PBE0@PBE gives W3MoSe12 (P4) (at 2 GPa) a calculated band gap of 1.4 eV.

DFT-PBEsol predicts that cubic BaFeO3 (Pm-3m) (+1% biaxial strain in the (001) plane) has a net magnetic moment μ of 0.7 μ_B/atom. In the lab, unstrained BaFeO3 (cubic perovskite, Pm-3m) shows a saturation moment per atom of 0.7 μB (powder, in a saturating field, magnetisation).

DFT-HSE06 predicts that Al2SbP (No. 160) has a calculated min. direct gap of 1.111 eV.

DFT-PBE gives AsAl2BN4 (No. 6) (+1.5% biaxial strain in the (001) plane, other dimensions held) an average nearest-neighbor distance of 1.778 angstrom, a shortest N–X distance (X in the first shell) of 1.528 angstrom and a first-shell N bond distance (max.) of 2.089 angstrom.

Tersoff (force field) predicts that SiGe (No. 156) has an isotropic shear modulus μ (Hill approximation) of 55.87 GPa, a polycrystalline Young's modulus (Hill) of 137.8 GPa, a C11 of 165.8 GPa, a C12 of 53.19 GPa, a C13 of 40.31 GPa and a C33 of 176.7 GPa.

PBEsol+U predicts that LaCrO3 (Pnma) (spins alternating (110) planes) has a largest on-site spin moment of 2.933 μB. As measured, LaCrO3 (Pnma) has an ordered moment of 2.49 μB (powder, for Cr, neutron diffraction).

PET-MAD-S 1.6 (machine-learned potential) gives Ge3Sn (No. 8) a heat of formation of 0.0 eV atom⁻¹.

MEAM (force field) gives MnFe (No. 129) (+0.75% biaxial strain in the (001) plane) an E_strain of 0.783 meV atom⁻¹ and a mean in-plane normal stress in the tension-positive convention of 1.362 GPa.

DFT-PBE gives NaCl-type scandium bismuthide a V/N of 27 Å³ per atom.

SevenNet-l3i5 (machine-learned potential) predicts that PbGe7 (No. 25) has a B0 of 53 GPa.

DFT-PBEsol predicts that cubic strontium nickel molybdate has a largest on-site spin moment of 1.554 μB. As measured, Sr2NiMoO6 (I4/m) has an ordered moment of 1.92 μB (for Ni, 2 K, neutron powder diffraction).

DFT-PBE gives VNiSi (F-43m) (+2.25% shear strain between [001] and [110]) a net magnetic moment μ of 0.3 μ_B/atom.

WC gives cotunnite-type lead bromide (No. 62) a V/N of 30 Å³ per atom. As measured, it has a volume of 30.32 Å³/atom (diffraction).

DFT-PBEsol gives Li3VTe3S (No. 160) a minimum optical phonon frequency ω_min at the Γ point (imaginary modes negative) of 23.62 1/cm.

DFT-r2SCAN gives ScInN2 (No. 123) (+3.38% shear strain between [100] and [001]) a calculated band gap of 1.0 eV.

DFT-PBEsol predicts that Cd3Zn5 (No. 25) (at 6 GPa) has a V/N of 16 Å³ per atom.

DFT-r2SCAN predicts that RuNi (P4/nmm) has an electronic density of states near the Fermi level (within about 0.2 eV) of 1.324 states/eV per atom and a Fermi velocity averaged over the Fermi surface of 3.488 10⁵ m/s.

HSE03 predicts that InAlP2 (R3m) (+2.4% uniaxial strain along [11-20], other dimensions held) has a calculated min. direct gap of 1.906 eV. In the lab, Al0.5In0.5P (alloy, F-43m) shows a smallest direct gap of 2.61 eV (film, 6e+17 carriers per cm³, p-type cladding layer in laser structure, photoreflectance).

DFT-r2SCAN predicts that Pt3ZnO4 (Pm-3n) has a V/N of 12 Å³ per atom.

DFT (LDA) gives BaAu2Se2 (No. 139) (remark: doubtful) an electronic density of states near the Fermi level (within about 0.2 eV) of 0.037 states/eV per atom.

GW (G₀W₀@PBE) predicts that Sc2InYN4 (No. 10) has a calculated min. direct gap of 1.561 eV.

HSE06@PBE predicts that SnSi2O6 (C222) (on the lattice of GeSi2O6) has a calculated band gap of 5.3 eV.

LDA+U predicts that GeTiO4 (No. 186) has a V/N of 23 Å³ per atom.

DFT-PBE predicts that CoTiSn (No. 194) (+0.5% biaxial strain in the (10-10) plane) has a lattice parameter c of 5.561 angstrom, a mass density of 7.908 g/cm³, an average nearest-neighbor distance of 2.632 angstrom, a shortest Co–X distance (X in the first shell) of 2.558 angstrom, a first-shell Co bond distance (max.) of 2.928 angstrom and a strain component in the direction normal to (10-10) of -0.512 %.

DFT-r2SCAN gives a 2D form of GeCrTe3 (+1% biaxial strain in its plane) an E_vac − E_CBM of 4.5 eV.

revPBE gives Ga5AsSb4 (No. 44) a calculated band gap of 0.0 eV. Experimentally, GaAs0.2Sb0.8 (alloy, F-43m) has a band gap of 0.68 eV (polycrystal, 300 K, optical).

SevenNet-l3i5 (machine-learned potential) predicts that Mg2Cd3Hg3O8 (No. 6) has a minimum optical phonon frequency ω_min at the Γ point (imaginary modes negative) of 16.41 1/cm.

DFT-PBEsol gives ZrTiC2 (P4/mmm) an in-plane ρλ product of 27.52 10⁻¹⁶ Ω m² and a c-axis resistivity scaling figure of merit (ρ0λ) of 24.68 10⁻¹⁶ Ω m².

DFT (LDA) predicts that defect chalcopyrite cadmium gallium selenide (-3% biaxial strain in the (001) plane, other dimensions held) has an electron effective mass of 0.13 m0. Experiment gives unstrained CdGa2Se4 (I-4) an electron mass of 0.14 m_e (single crystal, 13 K, analysis of measured exciton spectra).

DFT-PBEsol gives HfTiOs2As2 (No. 38) (-0.5% biaxial strain in the (100) plane) (remark: doubtful: the average over energy may be far from the value at the Fermi level itself, and can even change the other way) an electronic density of states near the Fermi level (within about 0.4 eV) of 0.548 states/eV per atom.

DFT-PBEsol predicts that GeBiSbTe4 (No. 119) has a unit-cell edge length a of 6.078 angstrom, a lattice parameter c of 11.92 angstrom, a mass density of 6.893 g/cm³ and an average nearest-neighbor distance of 2.990 angstrom.

DFT-r2SCAN predicts that SrMn2As2 (P-3m1) (-2% biaxial strain in the (0001) plane) (remark: not the ground state) has an electronic density of states near the Fermi level (within about 0.2 eV) of 0.724 states/eV per atom, a spin polarization near the Fermi level of -27.31 % and a largest on-site spin moment of 3.074 μB. As measured, unstrained SrMn2As2 (trigonal CaAl2Si2-type, P-3m1) has an ordered moment of 3.6 μB (for Mn, neutron diffraction).